Calculated properties

## Li2Be2O3 (space group Pnnm)
HSE06 results
calculated lowest direct bandgap: 7.82 eV

## Be$_2$CrO$_4$H (space group P-3m1)
HSE06 results
calculated lowest direct bandgap: 5.33 eV

## CsGeCl$_3$ (space group R3m)
r2SCAN+rVV10 results
density: 2.56 g/cm3
cohesion energy: 3.23 eV/atom
experiment: CsGeCl3 (hexagonal): density 3.15 g/cm³ (298 K)

## NiCo$_2$MnO$_6$ (space group R3)
r2SCAN+U results
shear modulus G: 125 GPa
Young's modulus (Y): 315 GPa

## KLaPd2O4 (space group P4/mmm)
r²SCAN results
density: 6.42 g/cm3
energy above the convex hull of competing phases: 55 meV atom⁻¹
cohesion energy: 4.79 eV/atom

## CuGaTe$_2$ (space group Pna2$_1$)
r2SCAN+rVV10 results
net magnetization: 0.00 μB per atom

## NbSiCl$_8$ (space group Immm)
r2SCAN+rVV10 results
volume: 25.8 A^3/atom

## FeO (space group C2/c)
HSE06 results
E$_g$ (HSE06): 2.25 eV

## NaFeF$_4$ (space group P2$_1$/c)
r²SCAN results
calculated lowest direct bandgap: 2.42 eV

## CoRuBr$_6$ (space group C2)
r2SCAN+U results
remark: the magnetic order is undecided
net magnetization: 0.12 μB per atom

## Ti$_2$CS MAX phase
r²SCAN results
volume: 12.5 A^3/atom
experiment: volume 12.49 Å³/atom (diffraction)

## KCdSn (space group P63/mmc)
LDA results
volume: 26.6 A^3/atom

## V$_5$O$_4$(PO$_4$)$_2$ (space group P-1)
r2SCAN+rVV10 results
density: 4.39 g/cm3
energy above the convex hull of competing phases: 24 meV atom⁻¹
cohesion energy: 6.07 eV/atom

## cotunnite SrF$_2$
G0W0@r2SCAN (with r2SCAN's spin-orbit coupling added) results
calculated E$_g$^dir (G0W0+SOC): 11.32 eV
calculated E$_g$,dir − E$_g$ (G0W0+SOC): 0.00 eV

## V$_2$MoO$_8$ (space group P1)
r2SCAN+rVV10 results
density: 2.99 g/cm3
energy above the convex hull of competing phases: 106 meV atom⁻¹
cohesion energy: 5.76 eV/atom

## SbTeCl (space group P63mc)
r2SCAN+rVV10 results
E$_{exf}$ per unit area: 18.3 meV/Å²